DFT results

## CaTe2Br in C2, monoclinic
r2SCAN+rVV10 results
net magnetic moment: 0.0 μB per atom

## Zr7Sn in P4/mmm, tetragonal
phonons alone in PBEsol, at 300 K results
mean free path of electrons at 300 K: 1.8 nm

## CaIrO3-type Al2O3 in Cmcm
the Bethe-Salpeter equation (on r2SCAN's bands) results
total oscillator strength of the first bright exciton: 0.98 per nm³
best-polarised oscillator strength of the first bright exciton: 3.0 per nm³
binding energy of the lowest singlet exciton by the Bethe-Salpeter equation: 0.425 eV
height of the first bright exciton above the lowest singlet: 0.000 meV
separation of the lowest singlet from the first that isn't dark: 0.000 meV
measured: Al2O3 (R-3c): exciton binding = 0.13 eV (from a model of the critical points, by vacuum ultraviolet spectroscopy)

## SrBi2O6 in P-31m
the Wannier-Mott model (on r2SCAN's masses and permittivity) results
radius of the exciton by the Wannier-Mott model: 5.7 Å
binding energy of the exciton by the Wannier-Mott model: 0.300 eV